Calculated properties

intermetallic FeNi4 [Immm]
functional: MEAM (force field)
remark: without LO-TO splitting
highest phonon wavenumber at q = 0 (without LO–TO splitting): 312 cm-1

BaNa2SnS2Se2 [C2]
functional: r²SCAN
remark: without LO-TO splitting
highest phonon wavenumber at q = 0 (without LO–TO splitting): 341 cm-1

manganese iron zinc nitride (MnFe2ZnN) [P4/mmm]
functional: HSE06
remark: without LO-TO splitting
highest phonon wavenumber at q = 0 (without LO–TO splitting): 709 cm-1

NaYRuH6 [F-43m]
functional: MACE-MPA-0 (machine-learned potential)
remark: without LO-TO splitting
highest phonon wavenumber at q = 0 (without LO–TO splitting): 1777 cm-1

ordered AlP0.25As0.25Sb0.5 [R3m]
functional: GGA-PBEsol
remark: without LO-TO splitting
highest phonon wavenumber at q = 0 (without LO–TO splitting): 415 cm-1

intermetallic BaPt4Al [F-43m]
functional: PET-OMat-S (machine-learned potential)
remark: without LO-TO splitting
highest phonon wavenumber at q = 0 (without LO–TO splitting): 193 cm-1

NaLaTi2O6 [C2/m]
functional: GGA-PBEsol
remark: without LO-TO splitting
highest phonon wavenumber at q = 0 (without LO–TO splitting): 849 cm-1

Ca3Zn3BiP2H3 [R3]
functional: PET-OMat-S (machine-learned potential)
remark: without LO-TO splitting
highest phonon wavenumber at q = 0 (without LO–TO splitting): 1241 cm-1

In3Al3P5As [Cm], on the lattice of In3Al3P5Sb
functional: GGA-PBEsol
remark: without LO-TO splitting
highest phonon wavenumber at q = 0 (without LO–TO splitting): 409 cm-1

zinc-blende BN, +0.5% biaxial strain in the (111) plane
functional: r²SCAN
remark: without LO-TO splitting
highest phonon wavenumber at q = 0 (without LO–TO splitting): 1041 cm-1
expt.: unstrained BN (F-43m): highest zone-centre phonon 1054 cm⁻¹

cadmium silver titanium sulfide (CdAg2TiS4) [I-4]
functional: MACE-MPA-0 (machine-learned potential)
remark: without LO-TO splitting
highest phonon wavenumber at q = 0 (without LO–TO splitting): 360 cm-1

cubic Cs2NaAlF6 [Fm-3m], +2% biaxial strain in the (001) plane, other dimensions held
functional: r²SCAN
remark: without LO-TO splitting
highest phonon wavenumber at q = 0 (without LO–TO splitting): 522 cm-1

intermetallic MnCuGa [P63/mmc], +2.4% biaxial strain in the (11-20) plane
functional: r²SCAN
remark: without LO-TO splitting
highest phonon wavenumber at q = 0 (without LO–TO splitting): 252 cm-1

W2SO5 [P4mm], +1.5% biaxial strain in the (110) plane
functional: HSE06
remark: without LO-TO splitting
highest phonon wavenumber at q = 0 (without LO–TO splitting): 1077 cm-1

YCuOS [R-3m]
functional: HSE06
remark: without LO-TO splitting
highest phonon wavenumber at q = 0 (without LO–TO splitting): 474 cm-1

strontium aluminum telluride (SrAl2Te4) [I422]
functional: GGA-PBEsol
remark: without LO-TO splitting
highest phonon wavenumber at q = 0 (without LO–TO splitting): 343 cm-1

sodium copper arsenide (Na2CuAs) [Cmcm], +1% uniaxial strain along [001]
functional: HSE06
remark: without LO-TO splitting
highest phonon wavenumber at q = 0 (without LO–TO splitting): 287 cm-1

intermetallic Li5Ag [P-62m]
functional: HISS+SOC
remark: without LO-TO splitting
highest phonon wavenumber at q = 0 (without LO–TO splitting): 359 cm-1

francium platinum fluoride (FrPtF6) [R-3m], +2% biaxial strain in the (0001) plane
functional: PET-MAD-S 1.6 (machine-learned potential)
remark: doubtful: it relaxed to a cell whose proportions differ from the given one's by over 8%; without LO-TO splitting
highest phonon wavenumber at q = 0 (without LO–TO splitting): 626 cm-1

laitakarite (Bi4Se3) [R-3m], +3% biaxial strain in the (0001) plane, other dimensions held
functional: SevenNet-0+D3(BJ) (machine-learned potential)
remark: without LO-TO splitting
highest phonon wavenumber at q = 0 (without LO–TO splitting): 144 cm-1

ordered AlTlS0.5Se1.5 [P3m1], -3% biaxial strain in the (0001) plane
functional: PET-OMat-S (machine-learned potential)
remark: without LO-TO splitting
highest phonon wavenumber at q = 0 (without LO–TO splitting): 388 cm-1

intermetallic ZrAuCu4 [F-43m], +0.8% biaxial strain in the (111) plane
functional: r²SCAN
remark: without LO-TO splitting
highest phonon wavenumber at q = 0 (without LO–TO splitting): 322 cm-1

Sr3Sc2O5Se [P4/mmm]
functional: r²SCAN
remark: without LO-TO splitting
highest phonon wavenumber at q = 0 (without LO–TO splitting): 744 cm-1

intermetallic Hf5Zn [P-62m]
functional: HSE06
remark: without LO-TO splitting
highest phonon wavenumber at q = 0 (without LO–TO splitting): 160 cm-1

ordered Ga1.5Al0.5NAs [R3m]
functional: r²SCAN
remark: without LO-TO splitting
highest phonon wavenumber at q = 0 (without LO–TO splitting): 681 cm-1

Sb2Se2Te [R-3m], at 6 GPa
functional: r2SCAN+D3(BJ)
remark: without LO-TO splitting
highest phonon wavenumber at q = 0 (without LO–TO splitting): 213 cm-1

intermetallic LaIrGa5 [P4/mmm], on the lattice of LaCoGa5
functional: HSE06
remark: without LO-TO splitting
highest phonon wavenumber at q = 0 (without LO–TO splitting): 248 cm-1

A15 Fe
functional: r²SCAN
remark: without LO-TO splitting
highest phonon wavenumber at q = 0 (without LO–TO splitting): 385 cm-1

ordered Hg0.6Zn0.4Se [Imm2]
functional: r²SCAN
remark: without LO-TO splitting
highest phonon wavenumber at q = 0 (without LO–TO splitting): 211 cm-1

GeCu2O4 [Fddd], -1% biaxial strain in the (110) plane
functional: GGA-PBEsol
remark: doubtful: it relaxed to a cell whose proportions differ from the given one's by over 8%; without LO-TO splitting
highest phonon wavenumber at q = 0 (without LO–TO splitting): 730 cm-1

intermetallic Ni2Cu2InSn [I4mm]
functional: r²SCAN
remark: without LO-TO splitting
highest phonon wavenumber at q = 0 (without LO–TO splitting): 235 cm-1

strontium lead tin oxide (SrPbSn2O6) [Imm2]
functional: MACE-MPA-0 (machine-learned potential)
remark: without LO-TO splitting
highest phonon wavenumber at q = 0 (without LO–TO splitting): 654 cm-1